Computed values

Q: What does r²SCAN give for Hf2Cs2O5 [C2/m, monoclinic]?
A: The volume is 20.3 Å³/atom.

Q: What does the study of a defect (r2SCAN, against HSE06's band edges) give for the Pd_Bi defect in MoBi2O6 [Aea2, orthorhombic]?
A: The defect formation enthalpy at mid-gap E_F under the growth conditions most favourable to the defect is 1.59 eV.

Task: estimate the r²SCAN result for Sc4BSe3 [R-3m, rhombohedral].
Answer: incompressibility 81 GPa

Q: What does r²SCAN give for CuNiLaSi2 [I-4m2, tetragonal]?
A: The ρ_calc is 6.35 g/cm3, the energy above the convex hull of competing phases is 15 meV atom⁻¹, the E_coh is 5.05 eV per atom and the electronic density of states at the Fermi level N(E_F) is 0.42 per eV per atom.

Task: estimate the r2SCAN+rVV10 result for the (100) surface of W3TeO12 [P1] (remark: from the mean of two faces 0.4 eV apart).
Answer: electron affinity at the semilocal level 6.97 eV and ionization potential (semilocal DFT) 9.42 eV

Task: estimate the r²SCAN result for PdY2As2 [P63mc, hexagonal].
Answer: volume 22.0 Å³/atom

Task: estimate the r²SCAN result for Zr23AuN12 [Pmm2, orthorhombic] (no spin).
Answer: volume 16.2 Å³/atom

Task: estimate the r2SCAN+rVV10 result for the (11-1) facet of C6O10N10F2 [P21/c, monoclinic].
Answer: surface energy 0.13 J/m^2

Q: What does r2SCAN+U give for FeDy2AsO7 [Imma, orthorhombic]?
A: The shear modulus μ is 111 GPa and the tensile modulus is 282 GPa.

Task: estimate the HSE06+D3 result for ordered CdTe0.8Se0.2 [P3m1, trigonal].
Answer: calculated band gap E_g 1.23 eV
Experiment gives CdTe0.8Se0.2 (alloy, F-43m) a band gap of 1.43 eV (photoluminescence).

Task: estimate the r2SCAN, against HSE06's band edges result for Rh on Si's site in 2H-SiC [P63mc].
Answer: donor energy level below the bottom of the conduction band 1.46 eV, acceptor transition level relative to the valence band maximum 2.31 eV and deepest defect level measured from the nearest band edge 1.46 eV

Task: estimate the HSE06 result for Ti2CaBaO6 [Amm2, orthorhombic].
Answer: volume 12.2 Å³/atom

Q: What does r²SCAN give for FeMn4Ge3 [P-31m, trigonal]?
A: The largest atomic magnetic moment is 3.45 μB, the saturation magnetic polarisation J_s is 1.58 T, the modulus of the electron spin polarization P(E_F) is 15 % and the FM stabilisation energy against the most favourable competing order is 90 meV per magnetic atom.
As measured, Mn0.8Fe0.2Ge0.6 (alloy, P63/mcm) has a saturation moment per atom of 1.469 μB (saturation moment per metal atom).

Task: estimate the PBEsol result for orthorhombic NiGe [Pnma, orthorhombic].
Answer: shear modulus μ 69 GPa and tensile modulus 180 GPa

Q: What does r²SCAN give for the (201) facet of Nb2O3 [C2/c, monoclinic]?
A: The surface energy is 1.70 J/m^2.

Task: estimate the r²SCAN result for WMnMg2O6 [P21/c, monoclinic].
Answer: ρ_calc 6.01 g/cm3, energy above the convex hull of competing phases 67 meV atom⁻¹ and E_coh 5.67 eV per atom

Task: estimate the r²SCAN result for Al7Cu24Pt [Imm2, orthorhombic].
Answer: total magnetic moment per atom 0.00 μB per atom

Q: What does RPBE give for the (110) facet of Fe8Mn [I4/mmm, tetragonal]?
A: The RPBE adsorption energy of O is -1.051 eV.

Task: estimate the r²SCAN result for the (11-20) facet of NiAs-type BiPt.
Answer: WF 4.36 eV

Q: What does r2SCANh give for RbBiTe2 [R-3m]?
A: The total magnetic moment per atom is 0.00 μB per atom.

Task: estimate the r²SCAN result for CuIrLa [Pnma, orthorhombic].
Answer: formation energy from the elements -0.44 eV per atom

Q: What does r²SCAN give for the (001) facet of Ag2GeO3 [P212121, orthorhombic]?
A: The surface energy is 0.76 J/m^2.

Q: What does r²SCAN give for Ag24Cu23P [P4mm, tetragonal] (no spin)?
A: The volume is 14.4 Å³/atom.

Task: estimate the r2SCAN0 result for YbSr11Ba24O36 [Pmmm, orthorhombic] (no spin).
Answer: ρ_calc 5.91 g/cm3

Task: estimate the the study of doping limits (r2SCAN+rVV10, against HSE06's band edges) result for Cu2MgSiS4 [Pmn21].
Answer: n-type doping limit below the CBM 2.05 eV, p-type doping limit above the VBM 0.14 eV and lower of the n-type and p-type doping limits 0.14 eV

Q: What does G0W0 with spin-orbit coupling give for rock-salt PbSe [Fm-3m, cubic]?
A: The calculated band gap E_g is 0.32 eV.
Measurements on PbSe (Fm-3m) find a band gap of 0.27 eV (powder, diffuse reflectance).

Q: What does r2SCAN+rVV10 give for BeZn3Se4 [I-42m, tetragonal]?
A: The ρ_calc is 5.16 g/cm3, the energy above the convex hull of competing phases is 9 meV atom⁻¹ and the E_coh is 3.32 eV per atom.

Q: What does r²SCAN give for Sc3SeS2 [Immm]?
A: The shear modulus μ is 55 GPa and the tensile modulus is 139 GPa.

Task: estimate the r²SCAN result for Al3ZnY2 [R-3m, rhombohedral].
Answer: formation energy from the elements -0.54 eV per atom

Task: estimate the an optimally tuned hybrid with spin-orbit coupling result for kesterite-type SnMgCu2Se4.
Answer: calculated band gap E_g 0.94 eV

Q: What does r²SCAN give for the H_i defect in Tl2Mg5Ba [Immm, orthorhombic]?
A: The change in total magnetization of the cell upon insertion of one H atom is 0.00 μB.

Task: estimate the r2SCAN+rVV10 result for the (001) facet of CuRuSc2 [P4/mmm, tetragonal].
Answer: surface energy 1.65 J/m^2